First-principles data

According to MGGAC, Ni5Al2In (Cmmm) has an electronic density of states near the Fermi level (within about 0.2 eV) of 0.481 states/eV per atom.

At the vdW-DF2 level, Al₂CrTa₃C₂ (P3m1) shows an electronic density of states near the Fermi level (within about 0.2 eV) of 0.393 states/eV per atom.

At the PET-OMat-S (machine-learned potential) level, MoWBa₂O₆ (Fm3̄m) (at 10 GPa) shows a cell volume per atom of 13.7 Å^3/atom.

According to DD-RSH-CAM, Sb₄TeSe₃Cl₄ (P3m1) (-0.8% (0001) biaxial strain) has a calculated lowest direct bandgap of 1.849 eV.

According to GGA-PBEsol, Ga₄NAs₂P (R3m) (at 2.5 GPa) has an electronic density of states near the Fermi level (within about 0.2 eV) of 0.068 states/eV per atom.

According to vdW-DF-C09, SnAlCo (Pnma) has an electronic density of states near the Fermi level (within about 0.4 eV) of 0.569 states/eV per atom.

According to HSE, GaAlO₃ (R3c) has a calculated lowest direct bandgap of 5.926 eV. Experiment gives GaAlO3 (alloy, R-3c) a band gap of 6.45 eV (film, XPS energy-loss onset).

At the LDA level, InCd₂Rh₃ (P4/mmm) shows a cell volume per atom of 15.7 Å^3/atom.